crystal & space group & system & method & remark & result & expt. \\
\hline
rhombohedral CaLaPTe & R3m & (11-20) face, 10.8 Å slab & mBEEF & - & calculated minimum direct band gap 1.155 eV & - \\
trigonal SrH$_2$S$_2$ & P-3m1 & two-dimensional crystal, 4 ML & HSEsol & - & calculated minimum direct band gap 4.697 eV; m$_h$* (harmonic average over directions) 0.779 m_0 & - \\
monoclinic Hf$_3$S$_2$SeTe$_3$ & Cm & two-dimensional crystal, 1L nanosheet & r2SCAN+D3(BJ)-ATM & doubtful: the gap is so narrow that the bands may be crossed or inverted & calculated minimum direct band gap 0.171 eV & - \\
W2SeTe3 & P21/m & sheet, 1 layer & evGW0@PBEsol & - & calculated minimum direct band gap 1.929 eV & - \\
ScNb2O6 & P21/c & (010) surface, 9.5 Å film & DFT-HSE06 & - & calculated minimum direct band gap 1.264 eV & - \\
trigonal Ba$_2$SeH$_2$ & P-3m1 & (10-11) face, 13.9 Å slab & DFT-r2SCAN & - & calculated minimum direct band gap 2.567 eV & - \\
ordered CdS$_{0.2}$Se$_{0.2}$Te$_{0.6}$(010) surface & Cm, no. 8 & film 6.7 angstroms in thickness & DFT-r2SCAN & - & calculated minimum direct band gap 1.939 eV & - \\
rhombohedral CdAlSbS & R3m & (11-20) face, 6.4 Å slab & HISS & - & calculated minimum direct band gap 1.961 eV & - \\
trigonal Cd$_2$ZnSe$_3$ & P3m1 & - & DFT-HSE06 & - & calculated minimum direct band gap 1.577 eV & Cd2ZnSe3 (alloy, P63mc): band gap = 1.99 eV (295 K, photoluminescence) \\
RbHS & R3m & (11-20) surface, 7.7 Å film & DFT-HSE06 & - & calculated minimum direct band gap 3.779 eV & - \\
tetragonal InGa$_2$Al$_2$N$_5$ & I4mm & (110) face, 6.4 Å slab & DFT-HSE06 & - & calculated minimum direct band gap 1.978 eV & - \\
triclinic YPSe$_4$ & P-1 & - & rVV10 & - & calculated minimum direct band gap 0.943 eV & - \\
tetragonal ordered Ga$_{0.2}$Al$_{0.8}$N & I-4 & (100) face, 7.0 Å slab & DFT-HSE06 & - & calculated minimum direct band gap 1.704 eV & - \\
RhSbS & P213 & (001) surface, 12.0 Å film & DFT-r2SCAN & - & calculated minimum direct band gap 0.461 eV & - \\
orthorhombic Ga$_3$NP$_2$ & Imm2 & - & GW (G0W0 from r2SCAN) & - & calculated minimum direct band gap 1.299 eV & - \\
ThSe2Cl2 & C2/m & - & HSE06+D3(BJ) & - & calculated minimum direct band gap 2.062 eV & - \\
trigonal RbTlS & P3m1 & (11-20) face, 8.6 Å slab & DFT-PBEsol & - & calculated minimum direct band gap 1.734 eV & - \\
MgZnSe2 & Pmn21 & (100) surface, 6.1 Å film & DFT (LDA) & - & calculated minimum direct band gap 2.176 eV & - \\
Li2BaCaP2 & P-3m1 & - & DFT-HSE06 & - & calculated minimum direct band gap 1.724 eV; m$_h$* (harmonic average over directions) 0.268 m_0 & - \\
tetragonal Cs$_4$TeHI & I4mm & (100) face, 14.1 Å slab & HSEsol & - & calculated minimum direct band gap 1.797 eV & - \\
rhombohedral Hg$_2$Zn$_3$Se$_3$Te$_2$ & R3m & (11-20) face, 4.2 Å slab & DFT-r2SCAN & - & calculated minimum direct band gap 2.091 eV & - \\
trigonal K$_2$CuIrH$_6$ & P-3m1 & (11-20) face, 11.3 Å slab & HSEsol & - & calculated minimum direct band gap 2.789 eV & - \\
orthorhombic Bi$_2$SSe$_2$ & Pnma & (001) face, 11.5 Å slab & DFT-PBEsol & - & calculated minimum direct band gap 1.341 eV & - \\
Al2PAs & - & (110) film, about 8 Å thick, with Sb for the outermost As & DFT-PBEsol & - & calculated minimum direct band gap 1.401 eV & - \\